Simulation summary

YAuNi (#74)
functional: HSE06
enthalpy of formation: -0.49 eV/atom

Lu2OSeF2 (#166), -1% biaxial strain in the (11-20) plane
functional: SevenNet-l3i5 (machine-learned potential)
E(ε) − E(0): 1.596 meV per atom
average in-plane normal stress (+ tensile, − compressive): -1.747 GPa

Ga3Sb2 (P-3m1)
functional: HSE06
calculated VBM–CBM gap: 0.00 eV

Na2ZnSnS4 (#121)
functional: PBEsol
K0: 40 GPa

CaMg5Se6 (#12), +1% biaxial strain in the (100) plane, other dimensions held
functional: r2SCAN
static εr: 19.4

Zr4GeSi (#97), -1.5% biaxial strain in the (100) plane
functional: MACE-MPA-0 (machine-learned potential)
average volume per atom: 19.4 Å³/atom

YNiHgSi2 (#119)
functional: MACE-MPA-0 (machine-learned potential)
K0: 100 GPa

FeCo2PdN (#123)
functional: HSE06
softest optical mode frequency at q = 0 (negative if unstable): 153.7 cm⁻¹

YGa2 (#191)
functional: HSE06
average volume per atom: 21.0 Å³/atom
measured: volume = 21.10 Å³/atom (diffraction)

B3N2As (#119), -2.4% uniaxial strain along [001]
functional: r2SCAN
E(ε) − E(0): 7.339 meV per atom
σ (uniaxial, tension positive): -11.57 GPa

Hf2V3Cu (#166), on the lattice of Hf2V3Pt
functional: HSE06
electronic density of states near the Fermi level (within about 0.2 eV): 0.845 states/eV per atom

HfAgNiAl (#186), on the lattice of HfPdNiAl
functional: WC
electronic density of states near the Fermi level (within about 0.2 eV): 0.593 states/eV per atom

AsSeCl (#186)
functional: LDA
remark: without LO-TO splitting
maximum zone-center phonon frequency (no LO-TO splitting): 294 cm⁻¹

Al5PBi2Sb2 (#160), +0.8% biaxial strain in the (0001) plane
functional: PBEsol
average volume per atom: 28.7 Å³/atom

Ba3SrGe2Te8 (#6)
functional: PET-OMat-S (machine-learned potential)
enthalpy of formation: -1.01 eV/atom

NbTiWSi6 (#3)
functional: PET-OMAD-S (machine-learned potential)
K0: 170 GPa

Ni8AgAu (#10)
functional: PBEsol
K0: 200 GPa

MoRh3Zn2 (#123)
functional: PBEsol
K0: 226 GPa

YTeBr (#59), +1% biaxial strain in the (001) plane
functional: r²SCAN+rVV10
average volume per atom: 35.3 Å³/atom

LiAgGa2S4 (I-42m), +2.4% biaxial strain in the (001) plane
functional: HSE06
calculated minimum direct band gap: 2.387 eV
E(ε) − E(0): 6.459 meV per atom
average in-plane normal stress (+ tensile, − compressive): 2.031 GPa

Ga3AsBi2 (#156)
functional: r2SCAN
remark: without LO-TO splitting
maximum zone-center phonon frequency (no LO-TO splitting): 239 cm⁻¹

Sn3PbS3Se (#47)
functional: WC
average volume per atom: 25.3 Å³/atom

YZr2N3 (#139), -1% biaxial strain in the (001) plane
functional: AM05
average volume per atom: 12.3 Å³/atom

B4AsP3 (P-43m)
functional: AM05
empirical-model Hv: 23.21 GPa
longitudinal sound velocity vl (polycrystalline): 10.03 km/s
transverse sound velocity vt of the polycrystalline aggregate: 6.495 km/s
Debye characteristic temperature from elastic data: 926.0 K

MgHgTe2 (Cm)
functional: r2SCAN
me*: 0.11 mₑ

ZrNbGe2Sb2 (#99)
functional: LDA
enthalpy of formation: -0.56 eV/atom

Zr4AuGe (#97)
functional: PBEsol
bulk resistivity at room temperature: 96.8 μΩ cm

CdHg3ZnS5 (R3m)
functional: HSE06
calculated VBM–CBM gap: 0.90 eV

CdBe5S4Te2 (#156)
functional: HSE06
calculated VBM–CBM gap: 2.08 eV

fcc Ag, -1.5% biaxial strain in the (111) plane
functional: optB88-vdW
electronic density of states near the Fermi level (within about 0.2 eV): 0.263 states/eV per atom
mean carrier speed at the Fermi energy: 14.46 10⁵ m/s
polarization-averaged intraband plasma energy: 9.206 eV
bare in-plane plasma frequency ωp,ab: 9.242 eV
Drude plasma energy ħω_p along the c axis: 9.134 eV
(ρλ)_avg over directions: 8.592 10⁻¹⁶ Ω m²
measured: unstrained Ag (Fm-3m): plasma energy = 9.17 eV (Drude fit to measured dielectric function), plasma energy = 9.01 eV (Drude fit by eye to infrared optical constants), plasma energy = 9.01 eV

FeAu2Sb (#139)
functional: PBEsol
remark: not the ground state
average volume per atom: 17.3 Å³/atom

Ti3MoAl2 (P-3m1)
functional: HSE06
enthalpy of formation: -0.44 eV/atom